Simulation summary

When Tl2PdCl4 (P4/mmm) (at 300 K) is calculated with r²SCAN+rVV10, the lattice thermal conductivity is 0.56 W/(m K), the isotopically pure lattice thermal conductivity is 0.56 W/(m K), the lattice thermal conductivity in 100 nm grains is 0.46 W/(m K), the lattice thermal diffusivity is 0.42 mm²/s, the isochoric heat capacity is 1.33 MJ/(m³ K) and the heat capacity weighted anharmonic linewidth percent of frequency is 6.9. We ran r²SCAN+U on monoclinic Mn2O7PV (Cm) (at 300 K) and found that its lattice thermal conductivity (a) is 2.2 W/(m K), its lattice thermal conductivity (b) is 2.6 W/(m K) and its lattice thermal conductivity (c) is 3.0 W/(m K). When BaBe2Si2O7 (Pnma) (at 600 K) is calculated with DFT-r2SCAN, the lattice thermal conductivity is 2.8 W/(m K), the isotopically pure lattice thermal conductivity is 2.9 W/(m K), the lattice thermal conductivity in 100 nm grains is 2.6 W/(m K), the lattice thermal diffusivity is 0.89 mm²/s, the isochoric heat capacity is 3.16 MJ/(m³ K) and the heat capacity weighted anharmonic linewidth percent of frequency is 2.7. When monoclinic FeNa3O3 (P21/c) (at 300 K) is calculated with r²SCAN+U, the lattice thermal conductivity is 2.9 W/(m K), the isotopically pure lattice thermal conductivity is 2.9 W/(m K), the lattice thermal conductivity in 100 nm grains is 2.4 W/(m K), the lattice thermal diffusivity is 1.1 mm²/s, the isochoric heat capacity is 2.57 MJ/(m³ K) and the heat capacity weighted anharmonic linewidth percent of frequency is 3.3. When trigonal GeInO3 (P-31m) (at 600 K) is calculated with DFT-r2SCAN, the lattice thermal conductivity is 9.1 W/(m K), the isotopically pure lattice thermal conductivity is 9.1 W/(m K), the lattice thermal conductivity in 100 nm grains is 4.8 W/(m K), the lattice thermal diffusivity is 3.5 mm²/s, the isochoric heat capacity is 2.63 MJ/(m³ K) and the heat capacity weighted anharmonic linewidth percent of frequency is 2.7. When tetragonal BaDy2O5Pd (P4/mbm) (at 300 K) is calculated with DFT-r2SCAN, the lattice thermal conductivity is 3.2 W/(m K), the isotopically pure lattice thermal conductivity is 3.2 W/(m K), the lattice thermal conductivity in 100 nm grains is 2.6 W/(m K), the lattice thermal diffusivity is 1.3 mm²/s, the isochoric heat capacity is 2.51 MJ/(m³ K) and the heat capacity weighted anharmonic linewidth percent of frequency is 3.1. When rock-salt lead monotelluride (at 300 K) is calculated with r²SCAN+rVV10, the lattice thermal conductivity is 1.8 W/(m K), the isotopically pure lattice thermal conductivity is 1.8 W/(m K), the lattice thermal conductivity in 100 nm grains is 1.6 W/(m K), the lattice thermal diffusivity is 1.5 mm²/s, the isochoric heat capacity is 1.20 MJ/(m³ K) and the heat capacity weighted anharmonic linewidth percent of frequency is 4.9. As measured, it has a thermal conductivity of 2.3 W/(m K) (altaite, 298 K). We ran DFT-r2SCAN on CuZnF4 (C2/c) (at 300 K) and found that its lattice thermal conductivity (a) is 3.5 W/(m K), its lattice thermal conductivity (b) is 1.7 W/(m K) and its lattice thermal conductivity (c) is 3.2 W/(m K). When tetragonal neodymium hydride oxide (P4/nmm) (at 600 K) is calculated with DFT-r2SCAN, the lattice thermal conductivity is 6.1 W/(m K), the isotopically pure lattice thermal conductivity is 6.2 W/(m K), the lattice thermal conductivity in 100 nm grains is 4.0 W/(m K), the lattice thermal diffusivity is 2.5 mm²/s, the isochoric heat capacity is 2.48 MJ/(m³ K) and the heat capacity weighted anharmonic linewidth percent of frequency is 4.7. We ran DFT-r2SCAN on tetragonal AgCu2Se4V (P-42m) (at 600 K) and found that its lattice thermal conductivity is 1.5 W/(m K), its isotopically pure lattice thermal conductivity is 1.5 W/(m K), its lattice thermal conductivity in 100 nm grains is 1.0 W/(m K), its lattice thermal diffusivity is 0.90 mm²/s, its isochoric heat capacity is 1.70 MJ/(m³ K) and its heat capacity weighted anharmonic linewidth percent of frequency is 5.3. When triclinic LaO2 (P-1) (at 300 K) is calculated with DFT-r2SCAN, the lattice thermal conductivity (a) is 3.6 W/(m K), the lattice thermal conductivity (b) is 3.1 W/(m K) and the lattice thermal conductivity (c) is 3.2 W/(m K). We ran DFT-r2SCAN on Li2MnSnS4 (Pc) (at 300 K) and found that its lattice thermal conductivity (a) is 8.0 W/(m K), its lattice thermal conductivity (b) is 6.2 W/(m K) and its lattice thermal conductivity (c) is 7.0 W/(m K). When orthorhombic AuCdCsS2 (Cmme) (at 300 K) is calculated with r²SCAN+rVV10, the lattice thermal conductivity is 0.78 W/(m K), the isotopically pure lattice thermal conductivity is 0.78 W/(m K), the lattice thermal conductivity in 100 nm grains is 0.68 W/(m K), the lattice thermal diffusivity is 0.55 mm²/s, the isochoric heat capacity is 1.42 MJ/(m³ K) and the heat capacity weighted anharmonic linewidth percent of frequency is 4.2. We ran r²SCAN+U on triclinic MgO10V4 (P-1) (at 300 K) and found that its lattice thermal conductivity (a) is 7.7 W/(m K), its lattice thermal conductivity (b) is 9.5 W/(m K) and its lattice thermal conductivity (c) is 9.5 W/(m K). When hexagonal CrMoS4 (P-6m2) (at 300 K) is calculated with r²SCAN+rVV10, the lattice thermal conductivity (a) is 79 W/(m K), the lattice thermal conductivity (b) is 79 W/(m K) and the lattice thermal conductivity (c) is 2.2 W/(m K). When monoclinic gallium orthotantalate (C2/m) (at 300 K) is calculated with DFT-r2SCAN, the lattice thermal conductivity is 9.0 W/(m K), the isotopically pure lattice thermal conductivity is 9.0 W/(m K), the lattice thermal conductivity in 100 nm grains is 4.9 W/(m K), the lattice thermal diffusivity is 3.6 mm²/s, the isochoric heat capacity is 2.48 MJ/(m³ K) and the heat capacity weighted anharmonic linewidth percent of frequency is 2.3. When rhombohedral ordered Sr0.5Ca0.5Se (R-3m) (at 300 K) is calculated with r²SCAN+rVV10, the lattice thermal conductivity is 9.7 W/(m K), the isotopically pure lattice thermal conductivity is 10 W/(m K), the lattice thermal conductivity in 100 nm grains is 6.8 W/(m K), the lattice thermal diffusivity is 6.9 mm²/s, the isochoric heat capacity is 1.42 MJ/(m³ K) and the heat capacity weighted anharmonic linewidth percent of frequency is 0.78. We ran DFT-r2SCAN on Gd4Zr3O12 (P-1) (at 600 K) and found that its lattice thermal conductivity (a) is 3.2 W/(m K), its lattice thermal conductivity (b) is 3.5 W/(m K) and its lattice thermal conductivity (c) is 2.8 W/(m K). We ran DFT-r2SCAN on tetragonal As2MgO4 (P42/mbc) (at 600 K) and found that its lattice thermal conductivity is 3.4 W/(m K), its isotopically pure lattice thermal conductivity is 3.5 W/(m K), its lattice thermal conductivity in 100 nm grains is 2.8 W/(m K), its lattice thermal diffusivity is 1.3 mm²/s, its isochoric heat capacity is 2.73 MJ/(m³ K) and its heat capacity weighted anharmonic linewidth percent of frequency is 3.8. When tetragonal AgOPTh (P4/nmm) (at 300 K) is calculated with DFT-r2SCAN (remark: These force constants put the top of the spectrum at 499 cm⁻¹, where frozen waves give 563, so the fit is doubtful), the lattice thermal conductivity (a) is 7.8 W/(m K), the lattice thermal conductivity (b) is 7.8 W/(m K) and the lattice thermal conductivity (c) is 2.0 W/(m K). We ran DFT-r2SCAN on rhombohedral B2MgO6Pt (R-3) (at 300 K) and found that its lattice thermal conductivity (a) is 32 W/(m K), its lattice thermal conductivity (b) is 32 W/(m K) and its lattice thermal conductivity (c) is 16 W/(m K). We ran r²SCAN+U on rhombohedral MoO6Sc2V (R3) (at 300 K) and found that its lattice thermal conductivity is 14 W/(m K), its isotopically pure lattice thermal conductivity is 14 W/(m K), its lattice thermal conductivity in 100 nm grains is 8.0 W/(m K), its lattice thermal diffusivity is 4.9 mm²/s, its isochoric heat capacity is 2.79 MJ/(m³ K) and its heat capacity weighted anharmonic linewidth percent of frequency is 1.2. We ran DFT-r2SCAN on orthorhombic AgCrS4Zr (Imma) (at 600 K) and found that its lattice thermal conductivity (a) is 1.3 W/(m K), its lattice thermal conductivity (b) is 1.4 W/(m K) and its lattice thermal conductivity (c) is 0.88 W/(m K). When tetragonal PdRuSb2Zr2 (I-42d) (at 300 K) is calculated with DFT-r2SCAN, the lattice thermal conductivity (a) is 13 W/(m K), the lattice thermal conductivity (b) is 13 W/(m K) and the lattice thermal conductivity (c) is 13 W/(m K). When cubic Cr4S8Sn (F-43m) (at 600 K) is calculated with DFT-r2SCAN, the lattice thermal conductivity is 6.6 W/(m K), the isotopically pure lattice thermal conductivity is 6.6 W/(m K), the lattice thermal conductivity in 100 nm grains is 3.8 W/(m K), the lattice thermal diffusivity is 3.2 mm²/s, the isochoric heat capacity is 2.04 MJ/(m³ K) and the heat capacity weighted anharmonic linewidth percent of frequency is 1.4. We ran DFT-r2SCAN on monoclinic Au2LaO16S4 (C2/m) (at 300 K) and found that its lattice thermal conductivity (a) is 1.5 W/(m K), its lattice thermal conductivity (b) is 2.9 W/(m K) and its lattice thermal conductivity (c) is 1.3 W/(m K). When rhombohedral CoF6Mg2 (R3) (at 600 K) is calculated with r²SCAN+U, the lattice thermal conductivity (a) is 3.1 W/(m K), the lattice thermal conductivity (b) is 3.1 W/(m K) and the lattice thermal conductivity (c) is 3.0 W/(m K). When γ′-gallium monoselenide (at 300 K) is calculated with r²SCAN+rVV10, the lattice thermal conductivity (a) is 22 W/(m K), the lattice thermal conductivity (b) is 22 W/(m K) and the lattice thermal conductivity (c) is 1.8 W/(m K). Experimentally, GaSe (P-6m2) has a thermal conductivity of 16.2 W/(m K) (single crystal, in the basal plane, 300 K, read from curves of Guseinov & Rasulov 1966) and a thermal conductivity of 2 W/(m K) (single crystal, along c, 300 K, read from curves of Guseinov & Rasulov 1966). We ran DFT-r2SCAN on rhombohedral magnesium zirconium trioxide (R3c) (at 600 K) and found that its lattice thermal conductivity (a) is 5.0 W/(m K), its lattice thermal conductivity (b) is 5.0 W/(m K) and its lattice thermal conductivity (c) is 5.2 W/(m K). When orthorhombic BCa2HN2 (Pnma) (at 600 K) is calculated with DFT-r2SCAN, the lattice thermal conductivity is 2.2 W/(m K), the isotopically pure lattice thermal conductivity is 2.2 W/(m K), the lattice thermal conductivity in 100 nm grains is 2.0 W/(m K), the lattice thermal diffusivity is 0.87 mm²/s, the isochoric heat capacity is 2.54 MJ/(m³ K) and the heat capacity weighted anharmonic linewidth percent of frequency is 5.4. When vaterite-type gadolinium orthoborate (C2/c) (at 600 K) is calculated with DFT-r2SCAN, the lattice thermal conductivity is 3.7 W/(m K), the isotopically pure lattice thermal conductivity is 3.8 W/(m K), the lattice thermal conductivity in 100 nm grains is 2.7 W/(m K), the lattice thermal diffusivity is 1.2 mm²/s, the isochoric heat capacity is 3.16 MJ/(m³ K) and the heat capacity weighted anharmonic linewidth percent of frequency is 3.8. When monoclinic GaLaSe2 (Cm) (at 600 K) is calculated with r²SCAN+rVV10, the lattice thermal conductivity is 1.3 W/(m K), the isotopically pure lattice thermal conductivity is 1.3 W/(m K), the lattice thermal conductivity in 100 nm grains is 1.0 W/(m K), the lattice thermal diffusivity is 0.76 mm²/s, the isochoric heat capacity is 1.66 MJ/(m³ K) and the heat capacity weighted anharmonic linewidth percent of frequency is 4.0.